First-principles data

| formula | symmetry | system | method | calculated energy band gap [eV] | experimental value |
|---|---|---|---|---|---|
| indium gold antimonide (InAuSb2) | P3m1 | using the InGaSb2 cell parameters | RPBE+D3 | 0.00 | - |
| AuF4P | Cmmm | - | r2SCAN+D3(BJ) | 0.00 | - |
| niobium tungsten carbide (Nb3W3C5) | Cm | +1.6% equibiaxial strain in (001) | r2SCAN | 0.00 | - |
| fluorite CaF2 | - | uniaxial strain ε = -1.5% along [110] | PBE0@PBE | 10.24 | unstrained CaF2 (Fm-3m): band gap = 11.8 eV (indirect) |
| HfSSe | P3m1 | - | GW (G₀W₀@LDA) | 1.12 | - |
| silver zinc tin germanide (Ag3Zn3SnGe) | Pm | using the Pd3Zn3SnGe cell parameters | PBE | 0.00 | - |
| ordered Cd0.75Zn0.25O | P-1 | ordered variant in C2/m | LDA (VWN) | 0.00 | Cd0.75Zn0.25O (alloy, Fm-3m): optical gap = 2.8 eV |
| luzonite Al0.25Ga0.75As | - | - | HSEsol | 1.29 | Al0.25Ga0.75As (alloy, F-43m): band gap = 1.81 eV (film, 300 K, direct, reflectivity) |